Formula; Symmetry; System; Functional; Result; experiment
body-centered cubic barium; -; +2.4% [111] uniaxial strain; DFT (PBEsol); "electronic density of states near the Fermi level (within about 0.2 eV) 1.236 states/eV per atom; mean magnitude of the group velocity on the Fermi surface 3.863 10⁵ m/s; direction-averaged Drude plasma frequency 2.940 eV; Drude plasma frequency for light polarized in the basal plane 2.908 eV; intraband plasma frequency ωp (E ∥ c) 3.004 eV; mean ρ0 × λ over crystal directions 23.74 10⁻¹⁶ Ω m²"; -
zinc oxide; Cmc21; -; rigid-ion Morse (force field); average volume per atom 12 Å^3/atom; ZnO (P63mc): volume 11.80 Å³/atom (diffraction)
zinc-blende boron phosphide; -; -; DFT (PBEsol); "G_Hill 164.1 GPa; Hill-averaged Young's modulus 372.1 GPa; stiffness matrix element C11 346.7 GPa; stiffness matrix element C12 80.93 GPa; stiffness matrix element C44 188.9 GPa"; shear modulus 157 GPa (polycrystal, derived from nanoindentation modulus and X-ray bulk modulus), Young's modulus 324 GPa, C11 315 GPa (293 K), C12 100 GPa (293 K), C44 190 GPa (single crystal, picosecond interferometry at room temperature)
TaWNb2; Fm-3m; -; PET-MAD-S 1.6 (machine-learned potential); "aggregate compressional wave velocity VP 3.970 km/s; S-wave velocity of the polycrystalline material 1.804 km/s; Debye temperature derived from elastic moduli 233.1 K"; -